Calculated properties

We ran DFT-r2SCAN on V2OsSi [F-43m] and found that its calculated band gap is 0.0 eV.
We ran PBE0 on NaZnNb3O9 [Cc, No. 9] and found that its calculated band gap is 4.0 eV.
Experiment gives MgTa2O6 (P42/mnm) a band gap of 4.28 eV (absorption edge in optical transmission). We ran GW (G0W0@r²SCAN) on MgTa2O6 [P42/mnm, No. 136] and found that its calculated band gap is 4.8 eV.
We ran DFT-HSE06 on KAlBr4 [P212121, No. 19] and found that its calculated band gap is 5.6 eV.
When TiNF [P4/nmm, No. 129] is calculated with r²SCAN+rVV10, the calculated band gap is 0.8 eV.
When LiHgB3O6 [P21, No. 4] is calculated with DFT-HSE06, the calculated band gap is 5.2 eV.
When MgB5 [C2/m] is calculated with DFT-r2SCAN, the calculated band gap is 0.0 eV.
When SrZn2O3 [Cmc21] is calculated with DD-r²SCANH with spin-orbit coupling, the calculated band gap is 4.4 eV.